According to r2SCAN meta-GGA, HfNb2VO8 [Cmmm] (-0.8% uniaxial strain along [001]) has a calculated energy band gap of 0.00 eV. At the GGA-PBEsol level, YSc2In2N5 [Cm] shows a unit-cell parameter a of 10.82 angstrom, a b-axis length of 3.279 angstrom, a c-axis length of 7.969 angstrom, a volumetric mass density of 6.415 g/cm³, a mean nearest-neighbour distance of 2.262 angstrom and a β (conventional cell) of 118.8 deg. At the SevenNet-l3i5 (machine-learned potential) level, tetragonal PbSrTi2O6 [P4mm, tetragonal] shows a lowest zone-center optical phonon frequency (negative if imaginary) of -73.83 cm⁻¹. At the GGA-PBE level, rhombohedral ordered PbHf0.5Zr0.5O3 [R3m, rhombohedral] (at 6 GPa) shows a hole effective mass (harmonic mean over directions) of 0.770 mₑ. At the DFT-LDA level, wurtzite aluminium antimonide shows a Hill shear modulus of 29.69 GPa, an E_VRH of 75.90 GPa, an elastic tensor component C11 of 101.0 GPa, an elastic tensor component C12 of 39.61 GPa and an elastic tensor component C13 of 28.74 GPa. Measurements on AlSb (F-43m) find a shear modulus of 32.5 GPa (isotropic average) and a Young's modulus of 83 GPa (polycrystal, 298 K). According to PET-MAD-S 1.6 (machine-learned potential), trigonal ordered Ga2.5Al0.5N2P [P3m1, trigonal] (ε_biax = -1.5% in the (0001) plane) has a strain energy of 5.008 meV per atom and an average in-plane stress (tensile positive) of -3.956 GPa. At the SevenNet-0 (machine-learned potential) level, trigonal Sr3Hf2ZrO9 [P-3m1, trigonal] shows a mean atomic volume of 14.4 Å3/atom. According to SevenNet-0 (machine-learned potential), hexagonal ordered TaAs0.5P0.5 [P-6m2, hexagonal] has a lowest zone-center optical phonon frequency (negative if imaginary) of 107.2 cm⁻¹. According to vdW-DF-cx, tetragonal Si3CGe2 [I-4m2, tetragonal] has a mean density of states in a window of roughly ±0.2 eV centred on EF of 0.069 states/eV per atom. According to GGA-PBEsol, tetragonal TiCoCu2 [P4mm, tetragonal] (remark: doubtful) has a mean density of states in a window of roughly ±0.2 eV centred on EF of 0.564 states/eV per atom. At the GGA-PBE level, rutile VO2 [P42/mnm] shows a mean density of states in a window of roughly ±0.2 eV centred on EF of 0.513 states/eV per atom and a spin polarisation near the Fermi level of 96.64 %. According to PET-OMat-S (machine-learned potential), trigonal GeSiCSn [P3m1, trigonal] has an enthalpy of formation of 0.46 eV/atom. According to GGA-PBE, L10 FeNi [P4/mmm, tetragonal] has a mean atomic volume of 11.3 Å3/atom. In the lab, it shows a volume of 11.49 Å³/atom (diffraction). At the GGA-PBE level, tetragonal LaBiAl2O6 [P4/mmm, tetragonal] shows an effective mass of electrons of 0.42 mₑ. At the PET-MAD-S 1.6 (machine-learned potential) level, stannite copper zinc tin selenide (ε_biax = +0.5% in the (100) plane) shows a lowest zone-center optical phonon frequency (negative if imaginary) of 60.31 cm⁻¹. At the DFT-LDA level, PdPt4Ni3 [P4mm] (remark: doubtful: it includes the strain energy of another functional's geometry) shows an enthalpy of formation of -0.02 eV/atom. According to GGA-PBEsol, monoclinic ordered LiCl0.75Br0.25 [C2/m, monoclinic] (ε_biax = -2.4% in the (010) plane) (remark: doubtful) has a hole effective mass (harmonic mean over directions) of 1.129 mₑ. At the PBEsol+U level, ZnAl2O4 spinel [Fd-3m] (-1.2% biaxial strain in the (001) plane) shows a hole effective mass (harmonic mean over directions) of 1.292 mₑ. According to GW (G₀W₀@PBE), hexagonal carbon dioxide [P6_222, hexagonal] (at 3 GPa) has a calculated energy band gap of 9.43 eV. At the revTPSS level, ilmenite TiFeO3 [R-3] (remark: doubtful: it includes the strain energy of another functional's geometry) shows an energy per atom referenced to the Cmcm structure of -96.21 meV per atom. According to SevenNet-l3i5+D3(BJ) (machine-learned potential), Ba2HfTiO6 [Fm-3m] has an enthalpy of formation of -3.33 eV/atom. According to r2SCAN meta-GGA, orthorhombic Ca5Ga2As6 [Pbam, orthorhombic] (ε_biax = +1.2% in the (100) plane) has a calculated lowest direct band-gap energy E_dir of 0.381 eV. According to GGA-PBEsol, MgZn5S4Te2 [P3m1] (remark: doubtful: the gap is so narrow that the bands may be crossed or inverted) has a calculated lowest direct band-gap energy E_dir of 0.135 eV. According to GGA-PBEsol, In2Ga5N7 [I-4m2] has a calculated energy band gap of 0.74 eV.